{"compound": "half-Heusler HfPtGe", "system": "at a pressure of 10 GPa", "method": "PET-OMat-S (machine-learned potential)", "mean lattice thermal conductivity at 300 K [W/(m K)]": 18.47, "mean lattice thermal conductivity at 300 K with a single isotope of each element [W/(m K)]": 18.86}
{"compound": "CaInVF6", "space_group": "P312", "system": "-0.75% uniaxial strain along [0001]", "method": "HSEsol", "computed band gap [eV]": 3.19}
{"compound": "CaMg2As2O8", "space_group": "P-3", "system": "on the lattice of CaMg2P2O8", "method": "GGA-PBEsol", "lowest optical phonon at the zone centre (negative if imaginary) [cm⁻¹]": -96.03, "mean electronic relative permittivity": 2.810, "long-wavelength refractive index (mean over directions)": 1.676, "birefringence (extraordinary less ordinary index)": -0.002}
{"compound": "BaO", "space_group": "P63/m, No. 176", "method": "rigid-ion Morse (force field)", "volume [Å³/atom]": 35.1}
{"compound": "B2PSb", "space_group": "R3m, No. 160", "system": "at a pressure of 8 GPa", "method": "PET-OMAD-S (machine-learned potential)", "mean lattice thermal conductivity at 300 K [W/(m K)]": 150.2, "lattice thermal conductivity across the c axis at 300 K [W/(m K)]": 166.5, "lattice thermal conductivity along the c axis at 300 K [W/(m K)]": 117.6, "mean lattice thermal conductivity at 300 K with a single isotope of each element [W/(m K)]": 174.9}
{"compound": "HfVS2Se2", "space_group": "P2/m, No. 10", "method": "r²SCAN", "net magnetic moment [μB/atom]": 0.18}
{"compound": "InMnGaF6", "space_group": "P312, No. 149", "system": "(0001) in-plane biaxial strain of -3%", "method": "AM05", "largest spin moment on one atom [μB]": 4.578, "energy relative to the unstrained cell [meV/atom]": 8.532, "mean in-plane stress, positive in tension [GPa]": -2.722}
{"compound": "CsRbNa2S2", "space_group": "P4mm, No. 99", "method": "SOGGA11", "bulk modulus [GPa]": 10}
{"compound": "NbNi2Al", "space_group": "P4/mmm, No. 123", "experiment": "NbNi2Al (Fm-3m): band gap = 0 eV (a metal, no gap)", "method": "GGA-PBEsol", "computed band gap [eV]": 0.00}
{"compound": "Sr2NaO2Br", "space_group": "R-3m, No. 166", "method": "GGA-PBEsol", "elastic constant C11 [GPa]": 81.25, "elastic constant C12 [GPa]": 35.15, "elastic constant C13 [GPa]": 26.35, "elastic constant C33 [GPa]": 93.36, "elastic constant C44 [GPa]": 0.26}
{"compound": "BaVPO6", "space_group": "P312", "method": "evGW0@PBEsol", "computed band gap [eV]": 3.94}
{"compound": "β-BeO", "system": "(001) in-plane biaxial strain of -1.2%", "experiment": "unstrained BeO (P42/mnm): volume = 6.97 Å³/atom (diffraction)", "method": "GGA-PBEsol", "volume [Å³/atom]": 7.0}
{"compound": "Pt6GaSb", "space_group": "Fm-3m, No. 225", "method": "optB88-vdW", "computed band gap [eV]": 0.00}
{"compound": "Sn2SSe2Te", "space_group": "P3m1", "method": "SCAN+rVV10", "density of states within about 0.2 eV of the Fermi level [states/eV per atom]": 0.210}
{"compound": "ScPd2Ga", "space_group": "P63/mmc, No. 194", "method": "WC", "density of states within about 0.2 eV of the Fermi level [states/eV per atom]": 0.635}
{"compound": "PtAl3", "space_group": "Pm-3m, No. 221", "method": "LDA", "density of states within about 0.2 eV of the Fermi level [states/eV per atom]": 0.433, "mean Fermi velocity [10⁵ m/s]": 6.898}
{"compound": "NaLiH2Se2", "space_group": "P1, No. 1", "method": "r²SCAN", "computed band gap [eV]": 3.22}
{"compound": "Si3Ge7", "space_group": "R3m", "system": "+2% biaxial strain in the (0001) plane, other dimensions held", "method": "r²SCAN", "lowest optical phonon at the zone centre (negative if imaginary) [cm⁻¹]": 52.19}
{"compound": "Ag2GaAlO4", "space_group": "P-3m1, No. 164", "method": "PET-MAD-S 1.6 (machine-learned potential)", "elastic constant C44 [GPa]": 15.37, "Poisson's ratio (Hill average)": 0.346}
{"compound": "Nb2Au3", "space_group": "Immm, No. 71", "method": "r²SCAN", "formation energy [eV/atom]": -0.14}
{"compound": "K3InBr4", "space_group": "I4/mmm, No. 139", "system": "(001) in-plane biaxial strain of +2.4%", "method": "r2SCAN+SOC", "energy relative to the unstrained cell [meV/atom]": 5.020, "mean in-plane stress, positive in tension [GPa]": 0.864}
{"compound": "K2CdThTe2S2", "space_group": "P2/m", "method": "GGA-PBEsol", "formation energy [eV/atom]": -1.19}
{"compound": "ZnAl2ZrN4", "space_group": "Pm", "method": "GGA-PBEsol", "bulk modulus [GPa]": 171}
{"compound": "AlNbO4", "space_group": "F-43m, No. 216", "method": "r²SCAN", "mean electron effective mass [m_e]": 2.38}
{"compound": "ScRh3B2", "space_group": "P6/mmm, No. 191", "system": "under +3% shear between [0001] and [1-100]", "method": "HSE", "remark": "without LO-TO splitting", "highest zone-center phonon frequency [cm-1]": 660}
{"compound": "YMgPd6", "space_group": "P4/mmm, No. 123", "system": "with the lattice vectors of CaMgPd6", "method": "SOGGA", "density of states within about 0.2 eV of the Fermi level [states/eV per atom]": 0.924}
{"compound": "Gd2BiO2", "space_group": "I4/mmm", "system": "-2% biaxial strain in the (001) plane", "method": "r²SCAN", "remark": "without LO-TO splitting", "highest zone-center phonon frequency [cm-1]": 535}
{"compound": "TiTaCr4", "space_group": "F-43m, No. 216", "system": "(110) in-plane biaxial strain of -1%", "method": "SCAN+rVV10", "density of states within about 0.2 eV of the Fermi level [states/eV per atom]": 0.567, "energy relative to the unstrained cell [meV/atom]": 2.854, "mean in-plane stress, positive in tension [GPa]": -3.637}
{"compound": "HfZr3CN2", "space_group": "Imm2, No. 44", "method": "GGA-PBEsol", "volume [Å³/atom]": 13.7}
{"compound": "TiVO4", "space_group": "Pnc2", "method": "HSE", "net magnetic moment [μB/atom]": 0.17}
{"compound": "GaAlAsBi", "space_group": "Pmc21", "system": "on the lattice of GaAlAsSb", "method": "HSE", "computed band gap [eV]": 0.38}
{"compound": "Zn4SSe3", "space_group": "I-42m, No. 121", "system": "+2% axial strain along [001] at fixed cross-section", "method": "r²SCAN", "mean distance to the nearest neighbour [Å]": 2.402, "shortest distance from Se to its first shell of neighbours [Å]": 2.461, "longest distance from Se to its first shell of neighbours [Å]": 2.472}